| crystal | space group | case | theory | remark | result | lab value |
|---|---|---|---|---|---|---|
| TaFe₃O₆ | P1, #1 | start: HSE06 | spin-polarised G₀W₀@HSE06 | - | margin from the conduction edge up to the lowest empty d level by G0W0 from HSE06 0.00 eV | - |
| MoRuLiO₆ | R3, #146 | - | r2SCAN | - | largest atomic moment 1.30 μB; magnetisation 0.00 T; lead of parallel spins over the best other order -78.7 meV per magnetic atom | - |
| In₂PdI₈ | C2/m, #12 | - | optB86b-vdW | the crystal is unstable | energy to give off solid I 0.05 eV per I atom | - |
| mercury(II) telluride | P1̄, #2 | - | r2SCAN | - | formation energy -0.14 eV/atom | HgTe (F-43m): formation enthalpy -33.9 kJ/mol (298 K) |
| PdBr2 | C2/m | - | optB86b-vdW | - | formation energy -0.27 eV/atom | PdBr2 (P21/c): formation enthalpy -104.2 kJ/mol, or -0.36 eV/atom (298 K) |
| CsNbNF3 | C2/m | - | r2SCAN | - | net magnetic moment 0.00 μB/atom | - |
| CaZnF4 | I41/a | - | r2SCAN | - | density 3.97 g/cm³; cohesive energy 4.58 eV/atom | - |
| V₂NaF₆ | P4₂nm, #102 | - | r2SCAN+U | - | lead of parallel spins over the best other order 11 meV per magnetic atom | - |
| distrontium rhodate | I4/mmm, #139 | - | r2SCAN | the crystal is unstable | energy to give off O2 2.85 eV per molecule | - |
| Bi2FeAlO6 | R3 | - | PBE | - | largest atomic moment 3.68 μB; magnetisation 0.00 T; lead of parallel spins over the best other order -29 meV per magnetic atom | - |
| BiLu₂LaO₆ | Pmc2₁, #26 | - | r2SCAN with spin-orbit coupling | - | spin splitting at the valence edge in r2SCAN 18 meV; Rashba coefficient of the valence edge in r2SCAN 0.15 eV Å; share of the valence edge's spins on one axis in r2SCAN 100 %; spin splitting at the conduction edge in r2SCAN 10 meV; Rashba coefficient of the conduction edge in r2SCAN 0.13 eV Å | - |
| InNaTe₂ | I4/mcm, #140 | - | HSE06 | - | calculated band gap 1.41 eV | - |
| Ba4N2Se | Cmcm | - | r2SCAN | - | net magnetic moment 0.00 μB/atom | - |
| Sb2O2(SO4) | P21212 | - | PBE | - | density 3.93 g/cm³; energy above competing phases -2 meV/atom; cohesive energy 4.33 eV/atom | Sb2O2(SO4) (phase not stated): density 4.89 g/cm³ (298 K) |
| ZnAu₂Mn | Fm3̄m, #225 | - | PBE | - | formation energy -0.13 eV/atom | - |
| PbLiBr₃ | Pnma, #62 | - | r2SCAN+rVV10 | - | volume 26.4 Å³/atom | - |
| NaRbSe | P6₃/mmc, #194 | - | r2SCAN+rVV10 | - | density 3.37 g/cm³; cohesive energy 2.81 eV/atom | - |
| RuCaP | P4/nmm, #129 | - | r2SCAN | - | energy above competing phases 56 meV/atom | - |
| ScAgP₂Se₆ | P3̄1c, #163 | - | r2SCAN+D4 | - | density 4.67 g/cm³; energy above competing phases -55 meV/atom | - |
| Gd₆S₁₁ | Pm, #6 | - | PBE | - | formation energy -1.83 eV/atom | - |
| SnCu₃Mn₅Ti | Cm, #8 | - | r2SCAN+rVV10 | - | density 7.27 g/cm³; cohesive energy 3.85 eV/atom; states at Fermi level 0.338 per eV per atom | - |
| InOCl | R-3m | - | HSEsol | - | formation energy -1.48 eV/atom | - |
| ferric fluoride | Fd3̄m, #227 | - | PBE | - | volume 17.9 Å³/atom | volume 17.20 Å³/atom (diffraction) |
| Ag₂BaGeS₄ | I222, #23 | - | r2SCAN | - | calculated least direct gap 1.15 eV | - |
| VTaO₅ | P4/n, #85 | temperature: 1200 | PET-MAD corrected by r2SCAN | - | mean linear thermal expansion from 300 K to 1200 K in dynamics under a potential corrected by DFT 1.7 10⁻⁶/K; largest less least expansion among the cell's axes, from 300 K to 1200 K, in dynamics under a potential corrected by DFT 6.6 10⁻⁶/K; size of the mean linear thermal expansion from 300 to 1200 K 1.7 10⁻⁶/K | - |
| KMnH2F6 | P-1 | - | r2SCAN+rVV10 | - | calculated band gap 2.39 eV | - |
| Co₂MnCrO₈H₂ | P1, #1 | - | r2SCAN | - | shear modulus 145 GPa; Young's modulus 358 GPa | - |
| Sr2SiP4 | I-42d | - | PBEsol | - | net magnetic moment 0.00 μB/atom | - |
| Cs2InIO6 | R-3m | - | r2SCAN+rVV10 | - | net magnetic moment 0.00 μB/atom | - |
| ScLaBaO₄ | Cmc2₁, #36 | - | PBE | - | density 5.74 g/cm³; energy above competing phases 47 meV/atom; cohesive energy 6.46 eV/atom | - |
| LiCo6Si4P2 | P6/mmm | - | PBE | - | net magnetic moment 0.00 μB/atom | - |
| LiCr15O16 | Pmmm | - | r2SCAN+U | - | formation energy -1.89 eV/atom | - |